Computed values

With GGA-PBEsol, we obtain for an isolated sheet of Al6TeSe3S2 (cell parameters taken from Ga6TeSe3S2) (remark: doubtful) an ionization energy of 5.90 eV. Calculations on Al3SbAs2 [P3m1] (-4.5% biaxial strain in the (0001) plane) with PBEsol+D3 yield a strain energy of 47.73 meV/atom and an average in-plane stress (σxx + σyy)/2 (tensile > 0) of -7.210 GPa. With r2SCANh, we obtain for 2H-copper scandium oxide [P63/mmc] a calculated minimum vertical band gap of 3.449 eV. As measured, CuScO2 (3-layer polytype, R-3m) has an optical gap of 3.88 eV (powder, UV-vis absorption spectra). With PBE+D3(BJ), we obtain for triniobium octabromide [R-3m] (under biaxial strain of +2% in the (0001) plane, other dimensions fixed) (remark: doubtful: the gap is so narrow that the bands may be crossed or inverted) a calculated band gap Eg of 0.08 eV. When unstrained Nb3Br8 (layer-dimerized low-temperature phase, R-3m) is measured, the optical gap is 0.37 eV (single crystal, FTIR transmission spectroscopy). With DFT-LDA, we obtain for CoP [P-6m2] an enthalpy of formation of -0.51 eV/atom. In the lab, CoP (orthorhombic, Pnma) shows a formation enthalpy of -30 kcal/mol (298 K). Calculations on AgCu3Ni2Sn2 [Pm] (+2% biaxial strain in the (001) plane) with GGA-PBEsol yield an electronic density of states near the Fermi level (within about 0.2 eV) of 0.451 states/eV per atom, a strain energy of 7.064 meV/atom and an average in-plane stress (σxx + σyy)/2 (tensile > 0) of 3.919 GPa. With rev-vdW-DF2, we obtain for zirconium diselenide [Fm-3m] an average volume per atom of 23.6 A^3/atom. With revTPSS, we obtain for Na4FeO3 [Cc] a magnetic moment per atom of 0.50 μB per atom. Calculations on GeO2 [Ima2] with revPBE+D3(BJ) yield a calculated band gap Eg of 3.59 eV. Experiment gives GeO2 (rutile, P42/mnm) a band gap of 4.68 eV (10 K, optical absorption). With PET-OMAD-S+D3(BJ) (machine-learned potential), we obtain for InSbSe2Te [R3m] a GH of 17.05 GPa, a Young's modulus (Voigt–Reuss–Hill average) of 46.00 GPa, an elastic stiffness coefficient c11 of 79.81 GPa, an elastic stiffness coefficient c12 of 38.47 GPa, an elastic stiffness coefficient c13 of 41.08 GPa and an elastic stiffness coefficient c33 of 59.75 GPa. Calculations on InAl2N3 [Cmc21] (under biaxial strain of +1% in the (001) plane) with PET-OMat-S (machine-learned potential) yield an average volume per atom of 12.3 A^3/atom. With PET-MAD-S 1.6+D3(BJ) (machine-learned potential), we obtain for ordered In0.4Ga0.6As [C2] an enthalpy of formation of -0.40 eV/atom. With optB88-vdW, we obtain for rutile-type ruthenium(IV) oxide (ε_[001] = +0.5%, uniaxial) an average volume per atom of 10.7 A^3/atom. In experiments on unstrained RuO2 (P42/mnm), the volume is 10.46 Å³/atom (diffraction). With HSE06@PBE, we obtain for ordered Mg0.125Cd0.125Zn0.75S [P-42m] a calculated band gap Eg of 3.02 eV. Calculations on SrMoO2S [P4/mmm] with GGA-PBEsol yield an enthalpy of formation of -1.94 eV/atom. Calculations on titanium orthosilicate [Pmma] with MACE-MPA-0 (machine-learned potential) yield an average volume per atom of 20.7 A^3/atom. With GGA-PBEsol, we obtain for Pb3Ti2S7 [I4/mmm] an enthalpy of formation of -0.79 eV/atom. With GGA-PBEsol, we obtain for OsPb [P213] a calculated density of 17.75 g/cm³, a mean nearest-neighbour (NN) spacing of 2.743 Å, a lattice parameter along the a axis of 5.298 Å and an average distance from the Pb site to its 4 nearest neighbors of 2.743 Å. With r2SCAN meta-GGA, we obtain for Mg3CdZn2Te6 [Pm] a calculated density of 4.645 g/cm³, a mean nearest-neighbour (NN) spacing of 2.723 Å, a lattice parameter along the a axis of 7.771 Å, a b of 4.495 Å, a lattice parameter c of 11.07 Å and an interaxial angle β in the conventional cell of 90.04 °. Calculations on wurtzite cadmium telluride [P63mc] with r2SCAN meta-GGA yield a bulk modulus K of 41 GPa. In the lab, CdTe (F-43m) shows a bulk modulus of 42.9 GPa. With MACE-MPA-0 (machine-learned potential), we obtain for GaBi5 [P-62m] an enthalpy of formation of 0.11 eV/atom. With DFT-LDA, we obtain for CuSnO2 [P4mm] (remark: doubtful: it relaxed to a cell whose proportions differ from the given one's by over 8%) an enthalpy of formation of -1.02 eV/atom. With LAK, we obtain for cubic SrZrO3 [Pm-3m] a calculated minimum vertical band gap of 4.351 eV. With HSE06@PBE, we obtain for CdSnO2 [P4mm] a calculated band gap Eg of 1.10 eV. With DFT-LDA, we obtain for Cd3ZnTe4 [Cm] (+1.5% biaxial strain in the (001) plane) a calculated minimum vertical band gap of 0.673 eV. With GGA-PBE, we obtain for MoAg [Cmmm] (ε_[100] = -1.2%, uniaxial) an electronic density of states near the Fermi level (within about 0.2 eV) of 0.693 states/eV per atom, a Fermi-surface average of vF of 5.639 10⁵ m/s, a strain energy of 0.235 meV/atom and a σ (uniaxial, tension positive) of -0.476 GPa. Calculations on Sr3Hf2ZrO9 [P4/mmm] (+3% biaxial strain in the (001) plane) with SevenNet-l3i5 (machine-learned potential) yield an average volume per atom of 15.1 A^3/atom. With GGA-PBEsol, we obtain for B5AlSb6 [P3m1] (remark: without LO-TO splitting) a top zone-centre optical mode of 599 1/cm. With PET-OMAD-S (machine-learned potential), we obtain for ordered GaP0.5As0.25Sb0.25 [Cm] an average volume per atom of 22.6 A^3/atom. Calculations on ordered ZrGe0.5Si0.5O4 [Cmm2] with GGA-PBE yield a mh* (harmonic average over directions) of 2.172 m₀. With GFN1-xTB (tight binding), we obtain for SnSi3 [P3m1] (on the lattice of GeSi3) a lowest optical phonon frequency at Γ (imaginary shown as negative) of 18.32 1/cm. Calculations on ordered Sn0.75Si0.25 [P3m1] (under biaxial strain of -3% in the (0001) plane, other dimensions fixed) with SCAN yield a strain energy of 24.26 meV/atom and an average in-plane stress (σxx + σyy)/2 (tensile > 0) of -4.395 GPa.